DFT results

Ge3Sn2SiN8 (space group Pm) by PBEsol → V/N 13.2 Å³/atom
Ba2EuSb2 (space group P-3m1, No. 164) by MACE-MPA-0 (machine-learned potential) → V/N 42.3 Å³/atom
Bi4LiPt3Sr2 (space group P-4m2, No. 115) by r2SCAN+SOC → V/N 25.7 Å³/atom
Ge4Hf2Ni4Ti (space group Immm, No. 71), uniaxial strain ε = +1.6% along [010] by PBEsol → V/N 14.3 Å³/atom
PuSbTe (space group P4/nmm, No. 129) by PBEsol → V/N 26.7 Å³/atom
AgCu2 (space group I4/mmm, No. 139) by vdW-DF-cx → V/N 13.4 Å³/atom
CoFe10Pd (space group C2/m, No. 12), uniaxial strain ε = -1% along [010] by PBEsol → V/N 11.5 Å³/atom
FLa2NSe (space group C2/m, No. 12) by PBEsol → V/N 21.4 Å³/atom
FeLaSi3 (space group I4mm, No. 107), uniaxial strain ε = -1.5% along [110] by MS-PBEl → V/N 16.7 Å³/atom
HgLaSSb (space group R-3m, No. 166) by MACE-MPA-0 (machine-learned potential) → V/N 29.0 Å³/atom
Ga4O7Sn (space group Pc, No. 7) by MACE-MPA-0+D3(BJ) (machine-learned potential) → V/N 14.3 Å³/atom
Al2As3In4Sb3 (space group P-4m2, No. 115), (001) biaxial strain, ε = +1.2% by PBEsol → V/N 29.8 Å³/atom
C16H11BrO (space group P21/c) by r2SCAN+rVV10 → V/N 10.2 Å³/atom; vs experimental value: volume 10.64 Å³/atom (153 K, diffraction)
3R graphite (C), uniaxial strain ε = +1% along [0001] by rev-vdW-DF2 → V/N 8.8 Å³/atom; vs experimental value: unstrained C (R-3m): volume 8.74 Å³/atom (diffraction)
Cu2Ga2O5Se2Sr3 (space group I4/mmm, No. 139), uniaxial strain ε = +0.5% along [100] by SevenNet-l3i5 (machine-learned potential) → V/N 15.5 Å³/atom
Li2CdSiS3Te (space group Cm) by r2SCAN → V/N 22.7 Å³/atom